Simulation summary

DD-RSH-CAM with spin-orbit coupling predicts that defect chalcopyrite Al₂CdTe₄ (I4̄) has a calculated DD-RSH-CAM E_g(min. direct) − E_g(fundamental) of 0.02 eV.

r²SCAN+rVV10 gives PdZrRb₂As₂ (P4̄m2) a magnetic moment per atom of 0.0 Bohr magnetons per atom.

PBEsol gives Ga₂ZnLi (P4/mmm) a bulk resistivity at room temperature of 6 uOhm cm.

r2SCAN gives PdBe4Zn (P63mc) a spin polarization of the current (negative for minority spin) of 0.0 %.

In experiments on Mo2Hf (phase not stated), the density is 11.5 g/cm³ (approximate). r2SCAN predicts that MgCu2-type Mo₂Hf has a mass density of 11.43 g/cm³, an energy above the convex hull of competing phases of -117 meV/atom, a cohesive energy of 6.04 eV/atom and a density of states at the Fermi energy of 0.47 per eV per atom.

r2SCAN gives Nb₂MgCaO₆ (R3) an enthalpy of formation of -2.9 eV/atom.

Experiment gives KNO3 (R3m) a volume of 15.04 Å³/atom (123 K, diffraction). r2SCAN predicts that KNO₃ (potassium nitrate) (R3m) has a mean atomic volume of 15 Å^3/atom.

r2SCAN predicts that Os₃RuZr₄ (I4/mmm) has an enthalpy of formation of -0.7 eV/atom.

r²SCAN+rVV10 gives BaBiPo2Te (P21/m) (no spin) an enthalpy of formation of -0.9 eV/atom.

r2SCAN predicts that Tc₂MoGe (Fm3̄m) has a ρ(300 K) for 8 nm × 8 nm wire from r2SCAN of 60.3 uOhm cm.

PBEsol, harmonic predicts that SnZr₂B₂ (P6̄m2) has a softest optical mode frequency at q = 0 in GGA-PBEsol (negative if unstable) of 87 1/cm, a GGA-PBEsol frequency of the top Gamma-point phonon excluding the LO shift of 717 1/cm, a lowest cell-doubling zone-boundary phonon frequency from PBEsol (imaginary frequencies given as negative) of 66 1/cm, a largest imaginary phonon frequency from PBEsol (shown as negative, 0 if none) of 0 1/cm, an ω_max (PBEsol phonons) of 719 1/cm and a mean vibrational frequency calculated with the PBEsol functional of 339 1/cm.

r²SCAN+rVV10, from the optical spectrum gives Tl2Te4Br (Cmmm) an intraband plasma frequency of 6.75 eV.

PBEsol predicts that SrRa (Pm3̄m) has a logarithmically averaged phonon energy ħω_log of 3.7 meV and an electron–phonon coupling constant times mean square phonon energy of 6 meV².

a learned potential, harmonic, on a structure that the potential relaxed and DFT didn't predicts that MoTi₄B₂ (Cmmm) has a lowest zone-center optical phonon frequency (MLIP, imaginary shown as negative) of 114 1/cm, a maximum phonon frequency at Γ from a machine-learned interatomic potential (no NAC) of 723 1/cm, a minimum phonon frequency over cell-doubling q-points with a machine-learned interatomic potential (negative values denote imaginary frequencies) of -23 1/cm, a MLIP minimum phonon frequency ω_min (negative if imaginary, otherwise 0) of -23 1/cm and a phonon ω_max (MLIP) of 726 1/cm.

HSE06 predicts that PtBaSe (P2₁3) has an enthalpy of formation of -1.2 eV/atom.

r2SCAN gives Rb2Cd2W3O12 (R3) a mean atomic volume of 18 Å^3/atom.